Al2CS (space group P3m1), (11-20) surface, 8.6 Å film; GGA-PBE; ionization energy: 4.70 eV
diamond (carbon), (111) facet, H-capped slab of thickness 10.3 Å; HSE; calculated min. direct gap: 3.384 eV [observed: bulk C (Fd-3m): smallest direct gap = 7.3 eV (ultraviolet reflectance with Kramers-Kronig analysis)]
rock salt europium monoxide; HSE; largest local magnetic moment (spin contribution): 6.752 μB [observed: ordered moment = 6.9 μB (rock salt, for Eu)]
In₂BPSb₂ (112̄0) (space group P3m1), 8.4 Å thick; GGA-PBE; ionization energy: 4.54 eV